Compound; Space group; Case; Theory; Remark; Result; observed
NbRuB; P-62m; -1.5% uniaxial strain along [11-20]; PW91; -; DOS near EF (about ±0.2 eV) 0.636 states/eV per atom; -
NbSiC₂; R3m; strained +4.5% in shear between [11̄00] and [112̄0]; PBE; -; "DOS near EF (about ±0.2 eV) 0.469 states/eV per atom; ⟨vF⟩ 3.317 10⁵ m/s; elastic strain energy 9.821 meV/atom; shear stress 5.621 GPa"; -
Ti₅C₂N₃; I4/mmm; uniaxial strain ∥ [001]: +3%; LDA; -; DOS near EF (about ±0.2 eV) 0.359 states/eV per atom; -
L10 CoPt; P4/mmm; -; r2SCAN+rVV10; -; "DOS near EF (about ±0.2 eV) 0.788 states/eV per atom; ⟨vF⟩ 4.441 10⁵ m/s; electron spin polarization in an energy window around EF -62.65 %; maximum spin magnetic moment on a single atom 2.160 Bohr magnetons"; ordered moment 1.7 μB (for Co, on a powder)
CuSnO2; P4mm; -; PBE+D3(BJ); -; "DOS near EF (about ±0.2 eV) 0.456 states/eV per atom; ⟨vF⟩ 3.253 10⁵ m/s"; -
CuZnCl₄; P4̄m2; (001) in-plane biaxial strain of -0.75%; PBE+D3; -; "DOS near EF (about ±0.2 eV) 0.434 states/eV per atom; electron spin polarization in an energy window around EF -92.70 %; maximum spin magnetic moment on a single atom 0.483 Bohr magnetons"; -
In₄S₃Te₃; C2/m; (100) in-plane biaxial strain of -1%; LDA; -; DOS near EF (about ±0.2 eV) 0.154 states/eV per atom; -
osbornite (titanium nitride); -; uniaxial strain ∥ [110]: -0.75%; PBEsol; -; "DOS near EF (about ±0.2 eV) 0.401 states/eV per atom; ⟨vF⟩ 7.324 10⁵ m/s; elastic strain energy 0.771 meV/atom; uniaxial stress (tension positive) -3.598 GPa"; -
NaCl-type lutetium bismuthide; -; uniaxial strain ∥ [111]: +0.8%; r²SCAN; -; "DOS near EF (about ±0.2 eV) 0.113 states/eV per atom; elastic strain energy 0.315 meV/atom; uniaxial stress (tension positive) 0.549 GPa"; -
Hf₂TiN₂O; I4/mmm; pressure: 16 GPa; PBE; -; DOS near EF (about ±0.2 eV) 0.434 states/eV per atom; -
PdNi₃Pt₂Si₂; Pm; fixed PdNi₃Ge₂Si₂ cell; SCAN; doubtful; DOS near EF (about ±0.2 eV) 0.351 states/eV per atom; -
K; Im-3m; -; WC; -; "DOS near EF (about ±0.2 eV) 0.748 states/eV per atom; ⟨vF⟩ 8.186 10⁵ m/s"; -